First-principles data

When ZnS (P63mc) is measured, the volume is 19.81 Å³/atom (diffraction). Stillinger-Weber (force field) predicts that 9R-ZnS has an atomic volume of 19.7 A^3/atom. DFT-LDA predicts that MgMnRh2 [Fm-3m] (remark: not the ground state) has a density of states within about 0.2 eV of the Fermi energy of 1.101 states/eV per atom, an average electron speed at the Fermi level of 2.286 10⁵ m/s, a spin polarization near EF of 59.91 % and a highest spin magnetic moment among all atomic sites of 3.282 Bohr magnetons. HISS+SOC predicts that Pb3Mg2S5 [#139] (same cell size and shape as Pb3Cd2S5) has a calculated electronic band gap of 0.85 eV. r²SCAN gives ordered In0.5Ga0.5P0.25As0.25Sb0.5 [#38] an atomic volume of 27.9 A^3/atom. MVS predicts that Mn2CuGa [#216] has a density of states within about 0.2 eV of the Fermi energy of 0.431 states/eV per atom, an average electron speed at the Fermi level of 3.665 10⁵ m/s, a spin polarization near EF of -22.85 % and a highest spin magnetic moment among all atomic sites of 3.523 Bohr magnetons. MACE-MPA-0 (machine-learned potential) predicts that YTaN2 [#156] (P3m1-ordered, unlike-pair fraction 38%) has a shear modulus (VRH average) of 130.8 GPa, a Hill-averaged Young's modulus of 335.3 GPa, a frequency of the highest optical mode at Γ in the computed cell of 611.7 1/cm, a ΔE relative to the P63/mmc configuration of 88.81 meV/atom, a VRH Poisson's ratio of 0.281 and a vL (polycrystal) of 6.519 km s⁻¹. r2SCAN+D3(BJ) predicts that MgAg2TiSe4 [#82] (remark: doubtful) has a me* of 1.10 m0. GGA-PBEsol gives FeSn2TaO8 [#71] (remark: not the ground state) a me* of 3.80 m0. r²SCAN predicts that Ti5AgIn4 [#123] has a density of states within about 0.2 eV of the Fermi energy of 0.799 states/eV per atom. r²SCAN predicts that PtRhCo8 [#83] has a calculated electronic band gap of 0.00 eV. r²SCAN predicts that ordered Hg0.8Zn0.2Se0.4Te0.6 [#160] has an atomic volume of 31.7 A^3/atom. rVV10 predicts that FeCo4Pd [#191] has an elastic tensor component C13 of 110.8 GPa, an elastic tensor component C33 of 313.3 GPa, an elastic tensor component C44 of 38.40 GPa, a highest spin magnetic moment among all atomic sites of 2.750 Bohr magnetons, a magnetocrystalline anisotropy K per atom (K > 0 for an easy axis) of -0.091 meV/atom and a K_MCA (> 0 for an easy axis) of -1.196 MJ/m³. r²SCAN predicts that RbGeBi [#186] (shear strain of +3.6% between the [1-100] and [0001] directions) has a mean distance to the closest neighbouring atom of 3.059 angstrom, a minimum first-shell distance around Rb of 3.509 angstrom and a longest Rb bond length in the first coordination shell of 4.314 angstrom. N12 predicts that Ca4ZnPb2 [#166] (same cell size and shape as Ca4HgPb2) has an elastic tensor component C44 of 17.68 GPa, a VRH Poisson's ratio of 0.218, a vL (polycrystal) of 3.318 km s⁻¹, a transverse wave speed cT in a polycrystalline solid of 1.992 km s⁻¹ and a Debye temperature from elastic constants of 207.2 K. r²SCAN gives ScNi4Zn [#216] (-0.75% (001) biaxial strain) a calculated density of 7.726 g cm⁻³, a mean distance to the closest neighbouring atom of 2.469 angstrom, a minimum first-shell distance around Zn of 2.752 angstrom, a longest Zn bond length in the first coordination shell of 2.888 angstrom and a perpendicular strain ε⊥ along the (001) normal of 0.755 %. GGA-PBEsol predicts that SrCu5Te6 [#12] has an atomic volume of 24.2 A^3/atom. PET-MAD-S 1.6 (machine-learned potential) predicts that NbVO5 [P4/nmm] has a shear modulus (VRH average) of 44.75 GPa, a Hill-averaged Young's modulus of 112.1 GPa, an elastic tensor component C11 of 226.6 GPa, an elastic tensor component C12 of 47.90 GPa, an elastic tensor component C13 of 47.94 GPa and an elastic tensor component C33 of 63.91 GPa. rMS-RPBEl gives NbPdAg [I4mm] a calculated electronic band gap of 0.00 eV. r2SCAN+D3(BJ) predicts that TeBr [P-1] has a calculated density of 5.191 g cm⁻³, a mean distance to the closest neighbouring atom of 2.745 angstrom, a lattice constant a of 4.093 angstrom, a unit cell dimension b of 7.550 angstrom, a lattice parameter c of 9.160 angstrom and a mean first-shell distance at the Br site of 2.814 angstrom. PET-OMat-S (machine-learned potential) predicts that Co3Ni [#139] has a formation energy of 0.00 eV per atom. HSE gives Rb2Li2ZrS4 [#3] (C222-ordered, unlike-pair fraction 100%) a calculated electronic band gap of 3.90 eV. MS1 gives PtNi3Se6 [R3] a density of states within about 0.2 eV of the Fermi energy of 0.538 states/eV per atom. HSE gives Y3Pt2Ag3 [#189] (remark: doubtful: it includes the strain energy of another functional's geometry) a formation energy of -0.83 eV per atom. BEEF-vdW gives FeCo2Pb [Fm-3m] a lowest Γ-point phonon frequency excluding acoustic modes (imaginary reported as negative) of 143.0 1/cm.